{"formula": "AgIn2Br7", "sg": "R-3m", "xc": "DFT (PBEsol)", "remark": "doubtful: two programs disagree under PBEsol", "calculated bandgap [eV]": 0.00}
{"formula": "SnH8", "sg": "I-4m2", "case": "at 1 GPa", "xc": "DFT (LDA)", "harmonic mean of the directional hole effective masses [m0]": 1.290}
{"formula": "Pt5NiGe3", "sg": "Amm2", "case": "at 9 GPa", "xc": "DFT (r2SCAN)", "a-axis length [Å]": 3.508, "b-axis length [Å]": 11.37, "unit cell dimension c [Å]": 6.459, "ρ [g cm⁻³]": 16.13, "nearest-neighbor distance averaged over all atoms [Å]": 2.430, "shortest Ge nearest-neighbour distance [Å]": 2.355}
{"formula": "Ba5Mg", "sg": "P-62m", "xc": "HISS", "calculated bandgap [eV]": 0.00}
{"formula": "CrSCl (chromium sulfide chloride)", "sg": "Pmmn", "case": "+1% biaxial strain in the (001) plane, other dimensions held", "xc": "PBEsol+DMFT", "max. long-lived d moment (PM state) [μB]": 3.130, "largest instantaneous d-shell magnetic moment [μB]": 3.326}
{"formula": "LaTa2Fe3", "sg": "P4/mmm", "case": "no spin", "xc": "DFT (PBEsol)", "volume [Å³/atom]": 15.6}
{"formula": "UPtGa5", "sg": "P4/mmm", "lab value": "ordered moment = 0.25 μB (for U)", "xc": "DFT (PBEsol)", "remark": "not the ground state; doubtful", "maximum atom-resolved spin moment [μB]": 0.806}
{"formula": "BiCrCl6", "sg": "C2", "xc": "rVV10", "effective mass of electrons [m0]": 1.93}
{"formula": "Zr2IrCo", "sg": "R-3m", "case": "+1.5% shear strain between [110] and [001]", "xc": "MACE-MPA-0 (machine-learned potential)", "E(ε) − E(0) [meV per atom]": 0.525, "stress in shear [GPa]": 0.644}
{"formula": "CsVSe2", "sg": "C2/c", "case": "spins alternating (010) planes", "xc": "DFT (PBEsol)", "N(E) within ~0.4 eV of E_F [states/eV per atom]": 0.576, "maximum atom-resolved spin moment [μB]": 0.491, "energy relative to the ferromagnetically initialized configuration [meV per V atom]": -1.82}
{"formula": "BaSc2S4O12", "sg": "P-1", "case": "on the lattice of BaSc2Se4O12", "xc": "DFT (r2SCAN)", "remark": "doubtful", "effective mass of electrons [m0]": 1.69}
{"formula": "A15 Ta3Au", "case": "+2.4% uniaxial strain along [110]", "xc": "TPSS", "N(E) within ~0.2 eV of E_F [states/eV per atom]": 1.449}